Crystal, Space group, Case, experimental value, Functional, Remark, Highest-frequency Γ mode without LO–TO splitting [1/cm]
WRu3, No. 194, on the lattice of TaRu3, -, DFT-PBEsol, without LO-TO splitting, 226
ScPO4, P21/c, -, -, DFT-PBEsol, without LO-TO splitting, 868
ordered HgS0.25Te0.75, No. 160, -, -, DFT-PBEsol, without LO-TO splitting, 238
rhombohedral BN, -, at 3 GPa, "BN (rhombohedral, ABC stacking, R3m) at ambient pressure: highest zone-centre phonon = 1366 cm⁻¹ (powder, Raman spectroscopy)", rev-vdW-DF2, without LO-TO splitting, 1359
ordered In0.8Al0.2P0.4As0.6, No. 160, -, -, DFT-r2SCAN, without LO-TO splitting, 366
B3N2P, No. 44, "+3.6% biaxial strain in the (100) plane, other dimensions held", -, DFT-PBEsol, without LO-TO splitting, 909
P2O2S, No. 164, -, -, DFT-PBEsol, without LO-TO splitting, 1114
TaSi3CGe3, Pmm2, -, -, DFT-r2SCAN, without LO-TO splitting, 615